DFT results

- Pb2Sb2O4BrCl in Amm2, +1.6% uniaxial strain along [001]: r2SCAN meta-GGA low-frequency dielectric constant 28.0
- ZnSe (zinc selenide), +2.25% uniaxial strain along [110], other dimensions held: DFT (PBEsol) (remark: doubtful) low-frequency dielectric constant 10.7 [experiment: unstrained ZnSe (cubic, F-43m): static permittivity 9.1 (300 K)]
- NbAlCa2O6 in Fm-3m: r²SCAN+D3(BJ)-ATM low-frequency dielectric constant 110.5 [experiment: Ca(Al0.5Nb0.5)O3 (alloy, perovskite, P21/c): static permittivity 25 (ceramic, microwave frequency)]
- TiAg2Fr2Te4 in C222: DFT (PBEsol) (remark: doubtful) low-frequency dielectric constant 10.2
- BaTiF6 (barium hexafluorotitanate) in R-3m: r²SCAN+D3(BJ) low-frequency dielectric constant 10.1
- Mg3V2O8 in Cmce, +3.6% uniaxial strain along [001], other dimensions held: r2SCAN meta-GGA low-frequency dielectric constant 9.8 [experiment: unstrained Mg3V2O8 (Cmce): static permittivity 9.59 (polycrystal, microwave measurement at 13.69 GHz)]
- Zn2SiO4 (zinc silicate) in I-42m: DFT (PBEsol) low-frequency dielectric constant 6.9 [experiment: Zn2SiO4 (R-3): static permittivity 6.6 (polycrystal, millimetre-wave dielectric measurement)]
- Sc3LaO6 in R3: r2SCAN meta-GGA low-frequency dielectric constant 22.5
- Sc2Si2O7 in P21/c, on the lattice of Y2Si2O7: r2SCAN meta-GGA low-frequency dielectric constant 19.2
- α-silicon nitride in P31c, +3% biaxial strain in the (11-20) plane: r2SCAN meta-GGA low-frequency dielectric constant 7.9 [experiment: unstrained Si3N4 (α, P31c): static permittivity 7.68 (CVD, at 35 GHz, density 3.15 g/cm3)]
- titanite-type CaGe2O5 in C2/c, +2% biaxial strain in the (001) plane: DFT (PBEsol) low-frequency dielectric constant 12.6 [experiment: unstrained CaGe2O5 (phase not stated): static permittivity 10.9 (ceramic, at 10 GHz)]
- Ga2Al3InN6 in Cm: r²SCAN+D3(BJ) low-frequency dielectric constant 9.4
- Li2TlAsS4 in I-42m: DFT (PBEsol) low-frequency dielectric constant 12.9
- TiGeSi2O8 in Immm, -1.6% biaxial strain in the (001) plane: r2SCAN meta-GGA low-frequency dielectric constant 19.4
- In2Mg3O6 in R3m: DFT (PBEsol) low-frequency dielectric constant 11.5
- Sn4O2F2IBr in Cmm2: DFT (PBEsol) low-frequency dielectric constant 64.1